Computed values

Task: estimate the r²SCAN result for Ag3ScZrTe5 (P21/m, no. 11).
Answer: calculated VBM–CBM gap 0.20 eV

Task: estimate the r²SCAN result for Ca2GeSiO6 (P21/c, no. 14).
Answer: formation energy -2.76 eV atom⁻¹

Task: estimate the r2SCAN+U+rVV10 result for CuMnSBr (Pmn21).
Answer: site magnetic moment (max.) 4.25 μ_B, magnetization 0.00 T and energy of the lowest non-ferromagnetic order relative to the ferromagnetic state -64 meV per magnetic atom

Task: estimate the r²SCAN result for Mg2NbN3 (P-3m1, no. 164).
Answer: formation energy -1.02 eV atom⁻¹

Task: estimate the r2SCAN+rVV10 result for CuNiCoSnS4 (P21, no. 4).
Answer: calculated density 5.39 g cm⁻³, energy above the convex hull of competing phases 75 meV/atom, cohesion energy 4.16 eV atom⁻¹ and DOS at the Fermi level 0.26 per eV per atom

Task: estimate the r2SCAN+U result for CuHgO2 (P41212, no. 92).
Answer: energy above the convex hull of competing phases 53 meV/atom

Task: estimate the r²SCAN result for the (100) surface plane of YOsAl (Imma, no. 74).
Answer: E_surf 1.58 J/m^2

Task: estimate the r²SCAN result for Al2WO5 (P4/mmm, no. 123).
Answer: calculated density 5.91 g cm⁻³, energy above the convex hull of competing phases 222 meV/atom and cohesion energy 6.31 eV atom⁻¹

Task: estimate the r²SCAN result for the (110) surface of CdCr2SeS3 (Imm2) (remark: may be polar).
Answer: E_surf 0.79 J/m^2

In the lab, ScCuSi (P-62m) shows a density of 4.85 g/cm³ (Fe2P type, X-ray density, X-ray powder diffraction).
Q: What does r²SCAN give for ScCuSi (P-62m, no. 189)?
A: The calculated density is 4.90 g cm⁻³, the energy above the convex hull of competing phases is -46 meV/atom, the cohesion energy is 4.89 eV atom⁻¹ and the DOS at the Fermi level is 0.16 per eV per atom.

Task: estimate the r2SCAN+U result for LaCuO3 (Pnma).
Answer: calculated VBM–CBM gap 0.59 eV

Task: estimate the r2SCAN+rVV10 result for ScMgPS (Pnma, no. 62).
Answer: atomic volume 18.6 Å³/atom

Task: estimate the r2SCAN+rVV10 result for Ge4S7F2 (C2, no. 5).
Answer: calculated density 3.14 g cm⁻³ and cohesion energy 3.84 eV atom⁻¹

Q: What does r2SCAN+U give for the (310) surface plane of Zn2MnO3 (Cm, no. 8)?
A: The E_surf is 1.09 J/m^2.

Q: What does r²SCAN give for Ti5CrIn2 (I4/mcm)?
A: The atomic volume is 18.0 Å³/atom.

Q: What does r2SCAN+U+rVV10 give for CrTiF7 (C2221, no. 20)?
A: The site magnetic moment (max.) is 2.40 μ_B, the magnetization is 0.00 T and the energy of the lowest non-ferromagnetic order relative to the ferromagnetic state is -10.7 meV per magnetic atom.

Q: What does r²SCAN give for PbW2O6 (C2/c, no. 15) (no spin)?
A: The calculated density is 9.58 g cm⁻³, the cohesion energy is 5.99 eV atom⁻¹ and the DOS at the Fermi level is 0.204 per eV per atom.

Q: What does r2SCAN+U give for InVO3 (P21/c, no. 14) (no spin)?
A: The formation energy is -1.94 eV atom⁻¹.

Task: estimate the r²SCAN result for ZnGa6PbAs8 (F-43m, no. 216).
Answer: K0 66 GPa

Task: estimate the r²SCAN result for W2MnCoB2 (Pmc21).
Answer: net magnetic moment μ 0.00 Bohr magnetons per atom

Q: What does r2SCAN+rVV10 give for BNO4 (Cc)?
A: The calculated VBM–CBM gap is 2.14 eV.

Task: estimate the r²SCAN result for V14Mn11C10 (I4/m, no. 87).
Answer: modulus of rigidity 117 GPa and Young's modulus 283 GPa

Q: What does r²SCAN give for Sc2IrO5 (P1, no. 1)?
A: The formation energy is -2.68 eV atom⁻¹.

Task: estimate the r²SCAN result for TaNbMoAu (P4/nmm, no. 129).
Answer: K0 213 GPa

Task: estimate the r²SCAN result for Sc5C3As (C2/m, no. 12).
Answer: net magnetic moment μ 0.00 Bohr magnetons per atom

Task: estimate the r²SCAN result for Cu3ZnO4 (Fm-3m, no. 225).
Answer: site magnetic moment (max.) 0.47 μ_B, magnetization 0.13 T, spin polarization ratio at the Fermi energy (absolute value) 84 % and energy of the lowest non-ferromagnetic order relative to the ferromagnetic state -5 meV per magnetic atom

Q: What does r²SCAN give for Ti2GeWN6 (P-1, no. 2) (remark: the magnetic order is undecided)?
A: The net magnetic moment μ is 0.02 Bohr magnetons per atom.

Q: What does r2SCAN+U give for LiMgMnMoO4 (I-4m2)?
A: The atomic volume is 10.1 Å³/atom.

Task: estimate the r²SCAN result for Li2TaO3 (C2, no. 5).
Answer: net magnetic moment μ 0.00 Bohr magnetons per atom

In the lab, GeO2 (P42/mnm) shows an electronic permittivity of 4.4 (along c).
Task: estimate the r²SCAN result for germanium(IV) oxide (Pnma, no. 62).
Answer: optical dielectric constant calculated with r2SCAN 3.31

Task: estimate the r²SCAN result for the (100) surface of Ti2V3N5 (C2/m).
Answer: work function φ 3.36 eV

Task: estimate the r²SCAN result for LaNiMn2N3 (Immm, no. 71).
Answer: formation energy -0.77 eV atom⁻¹